{"formula": "GaBiF6", "sg": "#148", "xc": "PET-OMAD-S (machine-learned potential)", "volume per atom [Å3/atom]": 15.6}
{"formula": "NbHfC2", "sg": "#187", "xc": "DFT-LDA", "volume per atom [Å3/atom]": 13.4}
{"formula": "TiZnAg2S2Te2", "sg": "#42", "xc": "PET-OMAD-S (machine-learned potential)", "volume per atom [Å3/atom]": 25.0}
{"formula": "NbSi2", "sg": "#63", "xc": "rev-vdW-DF2", "volume per atom [Å3/atom]": 15.2, "experiment": "NbSi2 (P6222): volume 14.60 Å³/atom (diffraction)"}